Calculated properties

* cubic CsLiMoO4: hybrid DFT (HSE06) calculated max. energy gap near EF 5.966 eV, calculated energy gap between occupied and unoccupied states 5.966 eV [measured: optical gap = 4.2 eV (single crystal, optical absorption edge)]
* Zn6S4SeTe (P3m1, #156): DFT-PBEsol cell length a 3.900 Å, c-axis length 19.23 Å
* Co (Fm-3m, #225), Cu(Co) center, on 1 of 27 sublattice sites: DFT-PBE cell length a 3.521 Å, doped-site bond distance d_avg, averaged over the 12 nearest neighbours 2.517 Å, ΔV_atom/V_atom 0.302 %
* hexagonal diamond Sn (P63/mmc), (10-10) surface, 8.0 Å film, hydrogen-capped: DFT-PBE γ (relative to bulk and molecular H2) 0.317 J/m2